Calculated properties

zinc-blende ZnSe in F-43m / PET-OMAD-S+D3(BJ) (machine-learned potential) / mean atomic volume: 21.7 A^3/atom; vs observed: volume = 22.55 Å³/atom (diffraction)
trigonal hafnium zirconium molybdenum nitride Hf₂ZrMoN₄ in P3m1 / GGA-PBEsol / mean atomic volume: 11.4 A^3/atom
tetragonal MoCo intermetallic in P4/mmm / PET-OMAD-S (machine-learned potential) / mean atomic volume: 12.6 A^3/atom
cubic SrLaFeTiO₆ in F4̄3m, uniaxial strain ∥ [111]: -1.5% / GGA-PBEsol / mean atomic volume: 11.1 A^3/atom
orthorhombic GeF₂ in P2₁2₁2₁, biaxially strained by -3% in the (100) plane / rev-vdW-DF2 / mean atomic volume: 15.7 A^3/atom; vs observed: unstrained GeF2 (P212121): volume = 16.73 Å³/atom (diffraction)
tetragonal indium gallium selenide In₃GaSe₄ in I4̄2m, uniaxial strain ∥ [001]: +1.5% / TPSS / mean atomic volume: 26.8 A^3/atom
trigonal TaMoCN in P3m1 / SevenNet-0 (machine-learned potential) / mean atomic volume: 10.9 A^3/atom
monoclinic Cu₂BiSbTe₄ in P2₁/m / PBE+D4 / mean atomic volume: 29.3 A^3/atom